Simulation summary

1. wurtzite zinc telluride [P6₃mc]: RPBE bulk modulus 34 GPa; vs observed: ZnTe (zinc blende (ZnTe-I), F-43m): bulk modulus = 50.6 GPa (powder, high-pressure XRD)
2. wurtzite AlP [P63mc]: DFT-PBEsol bulk modulus 87 GPa; vs observed: AlP (F-43m): bulk modulus = 95 GPa
3. cubic perovskite BaNbO₃ [Pm-3m]: DFT-PBEsol bulk modulus 187 GPa
4. zirconium nitride (ZrN) [Fm-3m], same cell size and shape as NbN: PET-OMat-S (machine-learned potential) bulk modulus 369 GPa; vs observed: unstrained ZrN (Fm-3m): bulk modulus = 248 GPa
5. Ti₂HfMoC₄ [C2/m]: PET-OMAD-S (machine-learned potential) bulk modulus 249 GPa
6. tantalum arsenide (TaAs) [I4₁md]: MACE-MPA-0 (machine-learned potential) bulk modulus 200 GPa
7. GaBAsSb [Pmm2]: DFT-PBEsol bulk modulus 81 GPa
8. InSc₂AlN₄ [P3m1]: MACE-MPA-0 (machine-learned potential) bulk modulus 142 GPa